Computed values

1. SrMg2N2 [P-3m1], +2% biaxial strain in the (0001) plane: r2SCAN meta-GGA cell length a 3.683 Å, c lattice constant 6.282 Å, mass density 3.696 g/cc, avg. NN distance rNN 2.304 Å, minimum first-shell coordination distance d_min of N 2.188 Å, longest N–neighbour distance in the first coordination sphere 2.199 Å [measured: unstrained SrMg2N2 (P-3m1): a = 3.622, c = 6.359 Å]
2. AuRhTa2 [P4/mmm]: r2SCAN meta-GGA cell length a 2.813 Å, c lattice constant 4.113 Å, mass density 16.88 g/cc, avg. NN distance rNN 2.813 Å, average distance from Rh to its 12 nearest neighbors 2.845 Å, average distance from Au to its 12 nearest neighbors 2.845 Å